1. CaTlI3 in Cmcm: an estimate of Ce³⁺'s light (PBEsol ΔSCF and a learned potential's force constants) estimated Stokes shift of the Ce³⁺ emission 0.19 eV, estimated spectral width of each of the two luminescence bands of trivalent cerium at room temperature 168 meV